formula & symmetry & case & theory & remark & result & observed \\
\hline
MgZnO2 & P4/mmm & - & MACE-MPA-0+D3(BJ) (machine-learned potential) & - & highest zone-centre vibration of the computed cell 481.3 cm⁻¹; energy of mixing from MgO and ZnO in the Fm-3m structure -6.519 meV/atom & - \\
2H delafossite InCuO$_2$(11$\bar{2}$0) slab & - & film thickness 8.4 Å & r2SCAN+rVV10 & - & ionization energy 4.51 eV & - \\
rutile-type IrO$_2$ & - & - & MACE-MPA-0 (machine-learned potential) & - & volume 11.1 Å³ per atom & volume 10.68 Å³/atom (diffraction) \\
tetragonal W$_4$BO(100) slab & I$\bar{4}$m2, tetragonal & film thickness 8.7 Å & DFT-PBE & - & mean distance to the nearest neighbour 2.121 Å; distance between the film's outermost nuclei 7.529 Å; shortest distance between two atoms 2.001 Å & - \\
rhombohedral HgCdSTe(11$\bar{2}$0) slab & R3m, rhombohedral & film thickness 8.7 Å & DFT-r2SCAN & - & electron affinity 4.33 eV & - \\
trigonal Zr$_2$HfCN$_2$ & P$\bar{3}$m1, trigonal & - & DFT-PBEsol & - & bulk modulus 259 GPa & - \\
CdI2-type PtSe$_2$ & - & - & DFT-PBE & - & density of states within about 0.2 eV of the Fermi level 0.229 states/eV per atom; mean Fermi velocity 4.573 10⁵ m/s & - \\
orthorhombic BN & Fmm2, orthorhombic & - & r2SCAN+rVV10 & - & calculated smallest direct gap 5.179 eV & BN (hexagonal (layered), P63/mmc): smallest direct gap 6.42 eV (film, 300 K, photocurrent excitation spectroscopy) \\
monoclinic RuSbS(001) slab & P2$_1$/c, monoclinic & film thickness 11.5 Å & DFT-HSE06 & - & calculated band gap 0.00 eV & - \\
Mo$_3$SeS$_5$ & - & free-standing 2D crystal & AM05 & doubtful & electron affinity 4.29 eV & - \\
TiCl3 & - & Pb substituting for Ti in a sheet, 25% Pb & DFT-PBE & doubtful & density of states within about 0.4 eV of the Fermi level 0.448 states/eV per atom; spin polarisation near the Fermi level 88.56 % & - \\
rhombohedral BiSnSbTe$_4$ & R3m, rhombohedral & - & rev-vdW-DF2 & doubtful: the gap is so narrow that the bands may be inverted & hole mass (harmonic mean over directions) 0.068 m_e & - \\
L12 FePt$_3$ & Pm$\bar{3}$m, cubic & - & DFT-PBEsol & not the ground state; doubtful & density of states within about 0.4 eV of the Fermi level 1.022 states/eV per atom; spin polarisation near the Fermi level -33.84 % & - \\
monoclinic Li$_4$C$_2$SO$_5$ & C2, monoclinic & - & DFT-PBEsol & - & calculated band gap 3.60 eV & - \\
trigonal Sn$_4$Cu$_3$Co & P$\bar{3}$m1, trigonal & - & SevenNet-l3i5 (machine-learned potential) & - & elastic constant C44 37.23 GPa; Poisson's ratio (Hill average) 0.412 & - \\
monoclinic Sn$_2$GeSe$_6$ & C2/m, monoclinic & free-standing 2D crystal, 1 monolayer & DFT (LDA) & - & ionization energy 5.86 eV & - \\